compound, symmetry, system, experiment, functional, result
Lu2BiCl2, P-3m1, -, -, r²SCAN+rVV10, density 7.82 g/cm³; energy above competing phases 183 meV/atom; cohesive energy 4.46 eV/atom; states at Fermi level 0.34 per eV per atom
uranyl bromide, Cmmm, -, -, r²SCAN+rVV10 with independent particles and HSE06's gap, electronic permittivity by independent particles 3.77; Abbe number 14.2; spread of the onset of absorption between polarisations 0.50 eV; limiting solar efficiency of a film 500 nm thick 2.6 %; absorption coefficient at 589 nm 0.00 per μm
Ga3AsTe2Br2, P3m1, -, -, r²SCAN+rVV10, magnetic moment 0.00 μB/atom
N-phase sodium niobate, -, -, -, r²SCAN, depth of the polar well 11.2 meV per atom; barrier to reversing the polarisation 11.2 meV per atom
elpasolite Cs2NaScBr6, Fm-3m, -, -, the Bethe-Salpeter equation (on r²SCAN's bands), binding energy of the lowest singlet exciton by the Bethe-Salpeter equation 1.533 eV; height of the first bright exciton above the lowest singlet 404 meV; total oscillator strength of the first bright exciton 1.44 per nm³; height of the lowest singlet exciton above the lowest triplet 110.3 meV
Ca3Ga4MoO12, Ia-3, "gap: HSE06, wavelength: 589, thickness: 500", -, r²SCAN with independent particles and HSE06's gap, spread of the onset of absorption between polarisations 0.00 eV; absorption coefficient at 589 nm 0.00 per μm; electronic permittivity by independent particles 4.25; Abbe number 13.8
RbTaCl6, F-43m, -, -, r²SCAN+rVV10, volume 30.1 Å³/atom
Ca3MgSi2, P21/m, -, -, HSE06, calculated least direct gap 0.28 eV
BaTl2Sb2, P-6m2, -, -, r²SCAN+rVV10, formation energy -0.43 eV/atom
B20 CoSi, P213, -, linear thermal expansion coefficient = 11.1 10⁻⁶/K (293 to 1073 K), "PBEsol, quasi-harmonic to first order", mean linear thermal expansion at 300 K by PBEsol 8.7 10⁻⁶/K; mean linear thermal expansion from 300 to 1000 K by PBEsol 9.9 10⁻⁶/K; mean Grüneisen parameter at 300 K by PBEsol 1.84; thermal pressure coefficient at 300 K by PBEsol 6.14 MPa/K
CaRhSi, Pnma, -, -, r²SCAN, magnetic moment 0.00 μB/atom
Hg3(BO3)2, R-3c, -, -, r²SCAN, electronic permittivity by r2SCAN 3.85
Li2AuAlP2, Ibam, -, -, r²SCAN, electronic permittivity 10.65
ScTeBr, P21/m, -, -, r²SCAN+D4, magnetic moment 0.00 μB/atom
PHF2, P21/m, -, -, r²SCAN+rVV10, density 2.01 g/cm³; energy above competing phases 221 meV/atom; cohesive energy 3.46 eV/atom
NaSn, P4/mmm, -, -, linear response in PBEsol, electron-phonon coupling λ 0.66
Rh7Bi4S4, C2/m, -, -, r²SCAN, root-mean-square Fermi velocity 2.53 10⁵ m/s; ratio of the middle to the lowest plasma frequency 1.2
CdZnTe2, I-42d, -, -, phonons at Γ and the response to a field (r²SCAN+rVV10), "static permittivity, as AMSET was given it 10.5; polar phonon's effective energy 22 meV"
Ni3Be3As2, R-3m, -, -, r²SCAN, magnetic moment 0.00 μB/atom
Na5LiBi2, Pmm2, -, -, r²SCAN+rVV10, magnetic moment 0.00 μB/atom
scacchite (manganese(II) chloride), R-3m, -, -, r²SCAN+rVV10, density-of-states mass of the electrons 10.30 mₑ; electron mass in the lightest direction 4.72 mₑ; electron mass in the heaviest direction 10.65 mₑ; electrons' distance to the next band at their edge 0.02 eV; density-of-states mass of the holes 8.98 mₑ; hole mass in the lightest direction 2.46 mₑ
sodium gallate, R-3m, -, NaGaO2 (Pna21): volume = 13.12 Å³/atom (diffraction), r²SCAN, volume 10.2 Å³/atom
sodium indate, R-3m, -, band gap = 3.9 eV (powder), HSE06, calculated band gap 3.60 eV
bismuth selenide, Fddd, -, "Bi2Se3 (tetradymite, R-3m): band gap = 0.27 eV (298 K)", HSE06, calculated least direct gap 1.06 eV; calculated band gap with spin-orbit coupling 0.61 eV
Sc4B3C, Cmcm, -, -, r²SCAN, density 3.46 g/cm³; energy above competing phases 74 meV/atom; cohesive energy 5.94 eV/atom; states at Fermi level 0.30 per eV per atom
TiTaOs2, Fm-3m, -, -, PBE, density 16.29 g/cm³; energy above competing phases 2 meV/atom; cohesive energy 8.04 eV/atom; states at Fermi level 0.81 per eV per atom
W2B2Se5S, P3m1, -, -, rev-vdW-DF2, volume 18.3 Å³/atom
silicon dibromide, Pnma, -, -, r²SCAN+D4, calculated band gap 2.04 eV
LiCdPS4, I-4, -, -, r²SCAN, formation energy -0.75 eV/atom
Na3AgHf2O6, C2/m, -, -, r²SCAN, volume 12.6 Å³/atom
SrTa2S4, Pmm2, -, -, r²SCAN, density 6.56 g/cm³
Sb2SiO5, C2/c, -, -, HSE06, calculated least direct gap 4.59 eV